Simulation summary

Calculations on MoNi<sub>3</sub>Si<sub>5</sub> (P3m1) with AM05 yield a calculated energy band gap of 0.00 eV.

Calculations on N3Br (Cmc21) (at 4 GPa) with LDA yield a calculated energy band gap of 1.04 eV.

Calculations on YRh<sub>2</sub>Zn<sub>3</sub> (P6/mmm) with PBEsol+DMFT yield a calculated energy band gap of 0.00 eV.

With HSE06, we obtain for SnO<sub>2</sub> (Fd-3m) (-3.6% uniaxial strain along [110], other dimensions held) a calculated energy band gap of 3.81 eV. In experiments on unstrained SnO2 (phase not stated), the band gap is 3.6 eV (macroscopic bulk).

With r2SCANh, we obtain for Pb<sub>3</sub>Mg<sub>3</sub>S<sub>2</sub>Se<sub>4</sub> (Cm) a calculated energy band gap of 1.91 eV.

With PBEsol, we obtain for RbNaSc2S4 (P-6m2) a calculated energy band gap of 1.59 eV.

With HSE06, we obtain for CaGeTe<sub>2</sub> (P4/mmm) (remark: doubtful) a calculated energy band gap of 1.05 eV.

Calculations on Ti8AgPdZn2 (I4/mmm) (+1% uniaxial strain along [001]) with PBEsol yield a calculated energy band gap of 0.00 eV.

Calculations on Pb<sub>4</sub>GeSe<sub>5</sub> (I4) with PBEsol yield a calculated energy band gap of 0.43 eV. In experiments on Pb4GeSe5 (alloy, Fm-3m), the band gap is 0.35 eV (300 K).

Calculations on LaPtSn2Si (I4mm) (on the lattice of LaPtGe2Si) with HSE06 yield a calculated energy band gap of 0.00 eV.

With vdW-DF-cx, we obtain for NbSeS (R-3m) a calculated energy band gap of 0.00 eV.

With EV93, we obtain for Cd2Hg3ZnS6 (Cm) (at 4 GPa) a calculated energy band gap of 0.99 eV.

With LDA, we obtain for PdGa4 (Ccce) a calculated energy band gap of 0.00 eV.

Calculations on Ba2MnO3 (P-3m1) with HSE03 yield a calculated energy band gap of 2.48 eV.

Calculations on Ru<sub>4</sub>Ag<sub>2</sub>CuNi<sub>5</sub> (Cm) (Cm order with 22% unlike pairs) with HSE06 yield a calculated energy band gap of 0.00 eV.

Calculations on BaGdO<sub>6</sub>I (P312) with PBEsol+SOC yield a calculated energy band gap of 2.04 eV.

Calculations on V<sub>2</sub>WAl (P4<sub>2</sub>/mmc) with PBEsol yield a calculated energy band gap of 0.00 eV.

Calculations on Y<sub>2</sub>Zr<sub>2</sub>S<sub>7</sub> (Fd-3m) with HSE06 yield a calculated energy band gap of 1.68 eV.

With HSEsol, we obtain for BaCa<sub>3</sub>Zn<sub>2</sub>N<sub>2</sub>As<sub>2</sub> (Pm) a calculated energy band gap of 1.34 eV.

With PBEsol, we obtain for EuHg<sub>2</sub> (P6/mmm) a calculated energy band gap of 0.00 eV.

With r2SCAN+SOC, we obtain for Ti<sub>5</sub>NbCu<sub>6</sub> (Immm) a calculated energy band gap of 0.00 eV.

With HSE06, we obtain for MnFe2PtPd2 (P4mm) a calculated energy band gap of 0.00 eV.

Calculations on BeCu<sub>2</sub>SiTeSe<sub>3</sub> (P1) (P1 order with 67% unlike pairs) with SCAN0 yield a calculated energy band gap of 2.67 eV.

With HSE06, we obtain for KHI<sub>2</sub> (R-3m) a calculated energy band gap of 4.75 eV.

Calculations on Sr<sub>2</sub>MnBr<sub>6</sub> (R-3) with vdW-DF-C09 yield a calculated energy band gap of 2.12 eV.

With PBEsol, we obtain for SrAgAs (I41md) a calculated energy band gap of 0.00 eV.

With HSEsol, we obtain for Ag<sub>2</sub>O<sub>3</sub> (Fdd2) a calculated energy band gap of 1.66 eV.

With HSE06, we obtain for Ba<sub>2</sub>Zn<sub>2</sub>Se<sub>3</sub>S (Pm) a calculated energy band gap of 2.98 eV.

With vdW-DF3-opt2, we obtain for TiNbPt<sub>3</sub>Al<sub>3</sub> (Pmm2) a calculated energy band gap of 0.00 eV.

With r²SCAN, we obtain for TaNbWMo (F-43m) (+1.5% uniaxial strain along [001]) a calculated energy band gap of 0.00 eV.

With HSE06, we obtain for ZnPbO<sub>3</sub> (R-3) a calculated energy band gap of 1.56 eV.

Calculations on Al<sub>7</sub>P<sub>2</sub>Bi<sub>3</sub>Sb<sub>2</sub> (Cm) with HSE06 yield a calculated energy band gap of 0.74 eV.